First-principles data

1. MnNiZn6 (No. 139), at 3 GPa: PBEsol+DMFT largest lasting moment of a d shell in the paramagnet 2.029 μB, largest instantaneous moment of a d shell 2.616 μB
2. CaB2S4 (No. 66): DFT-PBEsol volume 17.4 Å³ per atom
3. ordered GeCdSe0.5Te1.5 (No. 156), on the lattice of Ge2Zn2SeTe3: DFT (LDA) density of states within about 0.2 eV of the Fermi level 0.266 states/eV per atom
4. Li2CdTl (No. 216): DFT-r2SCAN (remark: without LO-TO splitting) highest zone-center phonon frequency 296 cm⁻¹
5. Ir7Zn (No. 225): DFT-HSE06 (remark: doubtful: it includes the strain energy of another functional's geometry) formation energy -0.06 eV per atom
6. SnGe2Br6 (No. 12): DFT-HSE06 (remark: doubtful) hole mass (harmonic mean over directions) 1.567 m_e
7. LaMoO4 (No. 141), on the lattice of GdMoO4: PBEsol+U net magnetic moment 0.15 μB per atom
8. Sr2Zn7Al (No. 115): DFT-PBEsol volume 19.6 Å³ per atom
9. ordered Sr0.5Ca0.5SnO3 (No. 123): SCAN+rVV10 computed band gap 2.35 eV
10. Sr2FeTaO6 (No. 123), +3% biaxial strain in the (001) plane: N12-SX largest spin moment on one atom 4.145 μB
11. cubic Laves phase ScNi2: SevenNet-l3i5 (machine-learned potential) volume 13.7 Å³ per atom [lab value: volume = 13.84 Å³/atom (diffraction)]
12. Nd2CuO4 (I4/mmm): DFT-PBEsol volume 12.7 Å³ per atom [lab value: volume = 13.57 Å³/atom (293 K, diffraction)]
13. Fe7Pt9 (I4/mmm): DFT-r2SCAN (remark: not the ground state) density 15.64 g/cm³, mean distance to the nearest neighbour 2.624 Å, lattice constant a 7.967 Å, lattice constant c 7.180 Å, mean distance from the Pt site to its 12 nearest neighbours 2.732 Å
14. Pt2GaS3 (Cm): TM (remark: doubtful: it includes the strain energy of another functional's geometry) formation energy -0.30 eV per atom
15. Pd7Al (No. 139): DFT-PBEsol lowest optical phonon at the zone centre (negative if imaginary) 102.0 cm⁻¹
16. Fe5Ga2Si (No. 139), -0.75% biaxial strain in the (001) plane: DFT-PBEsol lattice constant a 3.904 Å, lattice constant c 11.38 Å, density 8.552 g/cm³, mean distance to the nearest neighbour 2.387 Å, shortest distance from Si to its first shell of neighbours 2.365 Å, longest distance from Si to its first shell of neighbours 2.365 Å
17. Ag2HgSnSTe3 (Cm), +1.6% biaxial strain in the (010) plane: OFR2 energy relative to the unstrained cell 2.818 meV/atom, mean in-plane stress, positive in tension 0.989 GPa
18. Fe3Al2 (No. 43), -2.4% biaxial strain in the (010) plane, other dimensions held: DFT-PBEsol mean distance to the nearest neighbour 2.413 Å, shortest distance from Al to its first shell of neighbours 2.422 Å, longest distance from Al to its first shell of neighbours 2.966 Å
19. Mn3FeNi4 (No. 10): PET-OMat-S (machine-learned potential) shear modulus (Hill average) 49.14 GPa, Young's modulus (Hill average) 132.7 GPa, Poisson's ratio (Hill average) 0.350, longitudinal speed of sound in a polycrystal 5.205 km/s, transverse speed of sound in a polycrystal 2.503 km/s, elastic Debye temperature 365.4 K
20. Pb4ZnS4Se (No. 160): r2SCAN+rVV10 (remark: doubtful: it includes the strain energy of another functional's geometry) formation energy -0.53 eV per atom
21. LiVPtHg (F-43m): HSE12+SOC computed band gap 0.66 eV
22. NbRh2Zn (I4/mmm), +5.4% shear strain between [001] and [110]: DFT-r2SCAN mean distance to the nearest neighbour 2.638 Å, shortest distance from Rh to its first shell of neighbours 2.637 Å, longest distance from Rh to its first shell of neighbours 2.892 Å
23. Ni4Rh5Zn (No. 123): MACE-MPA-0 (machine-learned potential) formation energy 0.03 eV per atom
24. Ba2MnS3 (No. 62): r2SCAN+rVV10 (remark: not the ground state) mean electron effective mass 1.30 electron masses
25. FeCr2SnO6 (No. 146): DFT-r2SCAN volume 10.6 Å³ per atom
26. NbWIr6 (No. 164): DFT-PBEsol computed band gap 0.00 eV
27. Zn7S3Se4 (Imm2), -1% biaxial strain in the (001) plane: DFT-PBEsol computed band gap 1.33 eV
28. Ir2Pt2Ni3Al7 (No. 123): MACE-MPA-0 (machine-learned potential) bulk modulus 203 GPa
29. 1T-hafnium disulfide (No. 164): DFT-r2SCAN hole mass (harmonic mean over directions) 0.811 m_e
30. T′-La2CuO4 (I4/mmm), +1.6% biaxial strain in the (100) plane: DFT-r2SCAN density of states within about 0.2 eV of the Fermi level 0.108 states/eV per atom, energy relative to the unstrained cell 4.236 meV/atom, mean in-plane stress, positive in tension 3.151 GPa
31. CrMoP2 (No. 187), P-6m2 order with 6% unlike pairs: rev-vdW-DF2 (remark: doubtful: it includes the strain energy of another functional's geometry) formation energy -0.57 eV per atom
32. ScBiS3 (R3c), -2% biaxial strain in the (0001) plane: PET-OMAD-S (machine-learned potential) energy relative to the unstrained cell 5.689 meV/atom, mean in-plane stress, positive in tension -1.962 GPa